Within DFT-HSE06, Zr3NbFe2 [P4/mmm] is found to have a frequency of the lowest Γ-point optical mode (negative values denote imaginary frequencies) of 97.17 1/cm.
Cd1 Mg1 S2 [P3m1, No. 156] (-1% biaxial strain in the (10-10) plane) was studied in DFT (LDA), where its cell volume per atom equals 22.7 A^3/atom.
Within DFT (LDA), Ag1 As1 Ca1 [P-62m, No. 189] is found to have a cell volume per atom of 19.9 A^3/atom. Experimentally, Ag1 As1 Ca1 (P-62m) has a volume of 21.32 Å³/atom (diffraction).
Pb1 S8 Sr1 W2 [I-4, No. 82] was studied in PET-MAD-S 1.6 (machine-learned potential), where its cell volume per atom equals 25.8 A^3/atom.